Compound; Symmetry; System; Theory; Atomic volume [Å³ per atom]; experimental value
V2O5; P-1; -1% uniaxial strain along [100]; PET-OMat-S+D3(BJ) (machine-learned potential); 13.1; unstrained V2O5 (Pmmn): volume = 12.80 Å³/atom (292 K, diffraction)